Calculated properties

compound  space group  case  functional  volume [Å³/atom]  expt.
MgO2  Pa-3  -  PBE0  9.4  -
MnClF  Pmn21  -  r2SCAN meta-GGA  16.7  -
magnesium nickel platinum oxide Mg4Ni2PtO8  #139  -  r2SCAN+U  10.1  -
Hg3TlO2F3  #166  -  r2SCAN+rVV10  16.5  -
intermetallic ZrPtGa  #216  -  r2SCAN meta-GGA  19.9  -
intermetallic LiCo5  #12  -  DFT (PBE)  11.0  -
intermetallic Li3Bi  #160  -  r2SCAN meta-GGA  19.8  -
rubidium tantalum fluoride RbTaF6  #216  -  DFT (PBE)  23.6  -
terbium rhodium antimonide TbRhSb  #186  -  r2SCAN meta-GGA  21.6  -
NbO-type MoN  -  -  DFT (PBE)  11.6  MoN (P63mc): volume = 10.01 Å³/atom (diffraction)
strontium lutetium tungsten oxide Sr2LuWO6  #12  -  r2SCAN+U  13.7  -
TlOCl  R-3m  -  optB86b-vdW  19.2  -
C2SbH7  Pmn21  -  r2SCAN+D4  12.2  -
barium copper oxide BaCu2O2  #141  -  r2SCANh  16.4  volume = 16.48 Å³/atom (diffraction)
intermetallic Ti3Os2Ir  #164  -  r2SCAN meta-GGA  14.6  -
KSiF5·H2O  #67  -  r2SCAN+rVV10  11.4  -
Ga2BO3F3  #18  -  r2SCAN meta-GGA  9.4  -
NbTaO4I2  #11  -  r2SCAN meta-GGA  19.8  -
BeNa2GeO4  #82  -  DFT (PBE)  11.6  -
ScNiGa4Si  P4/mmm  -  r2SCAN meta-GGA  15.8  -
titanium manganese platinum antimonide TiMn2Pt3Sb3  #21  -  r2SCAN meta-GGA  20.1  -
NaLaTe2  R-3m  -  r2SCAN meta-GGA  34.9  -
ThAsN  #129  -  r2SCAN meta-GGA  21.2  -
cesium silver chloride Cs2AgCl4  #139  -  HSEsol  31.8  -
Be2CuBS4  #82  -  DFT (PBE)  14.4  -
gold uranium oxide AuUO4  #14  -  r2SCAN meta-GGA  14.4  -
Ga2S3O10F2  #8  -  r2SCAN+rVV10  13.7  -
lithium calcium nitride LiCa3N5  #160  no spin  DFT (PBE)  13.9  -
barium scandium fluoride BaSc2F8  #225  -  r2SCAN meta-GGA  26.9  -
cubic K2CsSb  -  -  r2SCAN meta-GGA  40.3  -
Ag2NaPS4  #121  -  r2SCAN+rVV10  20.8  -
cesium calcium chromium chloride Cs4CaCr3Cl12  #204  -  r2SCAN meta-GGA  27.6  -